Calculated properties

InNi4Sb [P-6m2, #187] by GGA-PBE (remark: without LO-TO splitting) -> highest optical phonon frequency at Γ 245 cm-1
MoReS8TiW [Pmm2, #25] by GGA-PBE -> calculated E_gap 0.00 eV
GeO2, (101) film, about 7 Å thick, with Se for the outermost O by GGA-PBEsol -> average nearest-neighbour interatomic distance 1.976 Å, out-of-plane distance between the outermost atoms 7.866 Å, nearest-neighbour separation between a substitutional atom and the host film 2.349 Å
Al2NP(11-20) slab [R3m, #160], thickness t = 3.4 Å by GGA-PBE -> average nearest-neighbour interatomic distance 1.934 Å, separation of the film's two opposite outermost atomic planes 2.657 Å, minimum nearest-neighbour distance 1.808 Å
hafnium titanate (HfTiO4) [P21/m, #11], point defect Vac_Hf^{0}, 24-atom host supercell, chemical potentials taken from the elemental phases by SevenNet-l3i5 (machine-learned potential) (remark: doubtful: it relaxed to a cell whose proportions differ from the given one's by over 8%) -> formation energy 15.66 eV
hcp osmium, point defect H_i^{0}, biaxial ε∥ = +1.5% on (0001), 36 atoms/cell by r²SCAN -> DOS near EF (about ±0.4 eV) 0.537 states/eV per atom
CsCl-type CdSc(110) slab, thickness t = 9.9 Å by GGA-PBEsol -> surface energy 1.30 J/m²
S4SnV [P2/m, #10], point defect Sb_Sn, 1 in every 4 substituted by PBE+D3(BJ) (remark: not the ground state) -> DOS near EF (about ±0.4 eV) 0.494 states/eV per atom, total spin magnetic moment of the cell 0.008 μB, largest local magnetic moment (spin contribution) 0.850 μB
C4NbTa3 [R-3m, #166], point defect Vac_Ta^{0} (site 1 of 2), 32 atoms/cell by GGA-PBE -> average outward displacement of the defect's nearest neighbors 0.045 Å, greatest distance moved by any host atom 0.086 Å
Mo2W [Fmmm, #69] by GGA-PBEsol -> cell parameter a 3.138 Å, b lattice parameter 4.439 Å, lattice parameter c 13.30 Å, density 13.48 g/cm³, average nearest-neighbour interatomic distance 2.711 Å, minimum nearest-neighbour distance 2.707 Å
Ga3Te2Se [C2/m], sheet, 2 layers by LDA -> electron affinity (EA) 3.90 eV
C15 CaIr2 [Fd-3m, #227], point defect Ni_Ir, 1 in every 16 substituted by revTPSS -> DOS near EF (about ±0.4 eV) 0.824 states/eV per atom
Ge2SbScTe5(010) slab [Cm, #8], thickness t = 11.9 Å by r²SCAN -> ionisation energy 4.80 eV
Mg3O5Zn2 [C2/m, #12] by SevenNet-l3i5 (machine-learned potential) -> V/N 9.9 A^3/atom
Hf2MoPb2Zr(001) slab [Immm, #71], thickness t = 15.1 Å by r2SCAN+SOC -> DOS near EF (about ±0.2 eV) 0.466 states/eV per atom
CsCl-type cesium iodide(110) slab [Pm-3m, #221], thickness t = 19.1 Å by GGA-PBE -> electron affinity (EA) 1.38 eV [experiment: CsI (Pm-3m): electron affinity 0.1 eV]
Cd3S2Te [P3m1], Bi substituting for Te, under -3% of biaxial strain in the (0001) plane (on the ordered crystal's own axes), 1 in 4 by HSE -> calculated occupied-unoccupied gap 0.000 eV
glaserite-type K3NaO8Se2 by r2SCAN+rVV10 -> V/N 15.3 A^3/atom [experiment: volume 16.29 Å³/atom (diffraction)]
ilmenite lithium niobate, point defect Vac_Li^{0}, 40 atoms/cell by revPBE -> total spin magnetic moment of the cell 1 μB, largest local magnetic moment (spin contribution) 0.077 μB
rock-salt magnesium sulfide(001) slab [Fm-3m, #225], thickness t = 10.4 Å by r²SCAN -> average nearest-neighbour interatomic distance 2.551 Å, separation of the film's two opposite outermost atomic planes 7.944 Å, minimum nearest-neighbour distance 2.500 Å
LiBe2PbGe [P4/nmm] by GGA-PBEsol (remark: doubtful) -> DOS near EF (about ±0.2 eV) 0.185 states/eV per atom
NaPSe2 [C2/m, #12], point defect P_Se^{0} (4-fold site), 32 atoms/cell by GGA-PBEsol (remark: doubtful) -> calculated largest spacing between adjacent energy levels near the Fermi level 0.224 eV
MoS4W [P-3m1, #164] by rVV10 -> cell parameter a 3.214 Å, lattice parameter c 24.91 Å
Ge2Sb4SeTe7 [Cm], sheet, 1 layer by LDA (remark: doubtful) -> electron affinity (EA) 4.23 eV
Cd3SSeTe [Cm], (010) surface, 8.8 Å film by GGA-PBE -> average nearest-neighbour interatomic distance 2.595 Å, separation of the film's two opposite outermost atomic planes 7.475 Å, minimum nearest-neighbour distance 2.500 Å
N4TiZr3 [Pm-3m, #221], point defect Zr_Ti^{0}, 32-atom host supercell, chemical potentials taken from the elemental phases by GGA-PBE -> formation energy -0.40 eV
TaNbBi2 [Pc] by PW91 -> V/N 23.5 A^3/atom
Hf4Ti3N7 [R-3m] by r²SCAN -> cell parameter a 3.129 Å, lattice parameter c 53.17 Å
CdPt3(111) slab [Pm-3m, #221], thickness t = 6.9 Å by GGA-PBEsol -> DOS near EF (about ±0.2 eV) 1.051 states/eV per atom
KS2Y(11-20) slab [R-3m, #166], thickness t = 6.1 Å by HSE -> calculated E_gap 2.85 eV [experiment: KS2Y (R-3m): band gap 4.01 eV (doped, band edge in photoluminescence excitation)]
Ag4O4W(001) slab [I4/mmm, #139], thickness t = 7.3 Å by HSE06@PBE -> electron affinity (EA) 4.72 eV
alpha-molybdenum ditelluride by rev-vdW-DF2 -> V/N 25.4 A^3/atom [experiment: volume 24.96 Å³/atom (diffraction)]